Computed values

## InGa3Te4 (P3m1)
PET-OMat-S+D3(BJ) (machine-learned potential) results
ΔHf: -0.29 eV per atom

## Ba2Pr2Co4O11 (I4/mmm)
PBE+U results
ΔHf: -2.34 eV per atom

## VCoSi (F-43m)
vdW-DF2 results
remark: doubtful: it includes the strain energy of another functional's geometry
ΔHf: -0.38 eV per atom

## ZrTiN2 (P4/mmm)
PET-OMat-S (machine-learned potential) results
ΔHf: -1.73 eV per atom

## WRh (Pm-3m)
PET-OMat-S (machine-learned potential) results
ΔHf: 0.39 eV per atom

## Cu3Cr2NiO6 (C2/m)
PBE+U results
ΔHf: -1.53 eV per atom

## K2Br3 (R-3c)
PBE+D4 results
remark: doubtful: it includes the strain energy of another functional's geometry
ΔHf: -1.36 eV per atom

## Ba2SnGeF12 (C2/m)
PET-MAD-S 1.6 (machine-learned potential) results
ΔHf: -3.39 eV per atom

## In3GaAl2Sb6 (P3m1)
GGA-PBE results
remark: doubtful: it includes the strain energy of another functional's geometry
ΔHf: -0.13 eV per atom

## Hf2Fe2In (P4/mbm)
GGA-PBE results
ΔHf: -0.18 eV per atom

## TaNb2CN2 (P-6m2)
SCAN results
remark: doubtful: it includes the strain energy of another functional's geometry
ΔHf: -0.99 eV per atom

## AgCuAl2 (P-6m2)
GGA-PBE results
ΔHf: -0.08 eV per atom

## Zr2CoSn4 (Cmcm)
GGA-PBE results
ΔHf: -0.36 eV per atom

## LaIrPb3 (I4mm)
GGA-PBE results
ΔHf: -0.20 eV per atom

## AlB3N2Sb2 (Pmm2)
PET-OMAD-S (machine-learned potential) results
remark: doubtful: it includes the strain energy of another functional's geometry
ΔHf: 0.33 eV per atom

## ZrB12 (Fm-3m)
rSCAN results
ΔHf: -0.24 eV per atom

## TiTaRu2 (Fm-3m)
GGA-PBE results
ΔHf: -0.53 eV per atom

## W3Mn (R-3m)
PET-OMat-S (machine-learned potential) results
ΔHf: 0.10 eV per atom

## Sr3Hf2NbO9 (P-3m1)
GGA-PBEsol results
ΔHf: -3.28 eV per atom

## AsGa3N4 (P3m1)
PET-OMat-S+D3(BJ) (machine-learned potential) results
ΔHf: -0.17 eV per atom

## Ba3Ti2SnO9 (Cmmm)
MACE-MPA-0 (machine-learned potential) results
ΔHf: -2.92 eV per atom

## Ca2Ni2Ge (Fdd2)
GGA-PBE results
ΔHf: -0.43 eV per atom

## GaAlBN3 (Cmcm)
DFT-LDA results
remark: doubtful: it includes the strain energy of another functional's geometry
ΔHf: -0.80 eV per atom

## MgAu3 (Cmmm)
AM05 results
remark: doubtful: it includes the strain energy of another functional's geometry
ΔHf: -0.36 eV per atom

## LiInBr4 (Cmmm)
SevenNet-0+D3(BJ) (machine-learned potential) results
ΔHf: -1.28 eV per atom

## Re2Al (I4/mmm)
PET-OMat-S (machine-learned potential) results
ΔHf: -0.27 eV per atom

## Ge3Si5 (Pm)
r²SCAN results
ΔHf: 0.01 eV per atom

## AlTaO4 (C2/m), P-1 order with 65% unlike pairs
MACE-MPA-0 (machine-learned potential) results
ΔHf: -3.05 eV per atom

## Ca2Si (Fm-3m)
r²SCAN results
ΔHf: -0.54 eV per atom
experiment: Ca2Si (Pnma): formation enthalpy = -168 kJ/mol, or -0.5804 eV/atom (powder, 298 K, Knudsen effusion mass spectrometry and microbalance)

## ReTe2 (P-3m1)
rVV10 results
ΔHf: 0.35 eV per atom

## YLuSi2O7 (C2)
r²SCAN results
ΔHf: -3.50 eV per atom

## CaCu2PbSe4 (I-4)
MACE-MPA-0 (machine-learned potential) results
ΔHf: -0.56 eV per atom